Computed values

Zr2WN3 (P-3m1) | PET-OMat-S (machine-learned potential) (remark: without LO-TO splitting) | highest Γ-point phonon frequency: 547 cm⁻¹
Mg3Cu2Zn (Cmmm) | PET-OMat-S (machine-learned potential) (remark: without LO-TO splitting) | highest Γ-point phonon frequency: 274 cm⁻¹
Sr2AlSbO6 (I4/m, No. 87) | PET-MAD-S 1.6 (machine-learned potential) (remark: without LO-TO splitting) | highest Γ-point phonon frequency: 818 cm⁻¹
ZnHfF6 (R-3, No. 148) | PET-MAD-S 1.6 (machine-learned potential) (remark: without LO-TO splitting) | highest Γ-point phonon frequency: 635 cm⁻¹
KNaMg2As2 (P4mm) | HSE06 (remark: without LO-TO splitting) | highest Γ-point phonon frequency: 306 cm⁻¹
HfMo (Cmme, No. 67) | PBEsol (remark: without LO-TO splitting) | highest Γ-point phonon frequency: 229 cm⁻¹
MgCd2S2Te (P3m1), at 3 GPa | HSE06 (remark: without LO-TO splitting) | highest Γ-point phonon frequency: 320 cm⁻¹
chalcopyrite silver aluminum disulfide (I-42d, No. 122), +1.2% equibiaxial strain in (110) | r2SCAN (remark: without LO-TO splitting) | highest Γ-point phonon frequency: 436 cm⁻¹
YCuMnGe2 (I-4m2) | HSE06 (remark: without LO-TO splitting) | highest Γ-point phonon frequency: 258 cm⁻¹
Ta2AlCo5 (C222, No. 21), under uniaxial strain of +2.4% in the [100] direction, other dimensions fixed | MACE-MPA-0 (machine-learned potential) (remark: without LO-TO splitting) | highest Γ-point phonon frequency: 309 cm⁻¹
Au5Pt (P4/mmm, No. 123) | EAM (force field) (remark: without LO-TO splitting) | highest Γ-point phonon frequency: 128 cm⁻¹
CdP2 (I4122) | PBEsol (remark: without LO-TO splitting) | highest Γ-point phonon frequency: 447 cm⁻¹ [lab value: CdP2 (P43212): highest zone-centre phonon = 465.7 cm⁻¹ (single crystal, infrared reflectance)]
Mg4ZnO5 (Immm, No. 71) | PBEsol (remark: without LO-TO splitting) | highest Γ-point phonon frequency: 609 cm⁻¹
Au2HgSnTe4 (I-42m, No. 121) | optB88-vdW (remark: without LO-TO splitting) | highest Γ-point phonon frequency: 165 cm⁻¹
Ruddlesden-Popper distrontium titanate, +1.5% (110) biaxial strain, out-of-plane dimension fixed | PBEsol (remark: without LO-TO splitting) | highest Γ-point phonon frequency: 531 cm⁻¹ [lab value: unstrained Sr2TiO4 (I4/mmm): highest zone-centre phonon = 578 cm⁻¹ (powder, Raman)]
TaVTi4Ga2 (I4/mmm), +1% biaxial strain in the (001) plane | SevenNet-l3i5 (machine-learned potential) (remark: doubtful: it relaxed to a cell whose proportions differ from the given one's by over 8%; without LO-TO splitting) | highest Γ-point phonon frequency: 276 cm⁻¹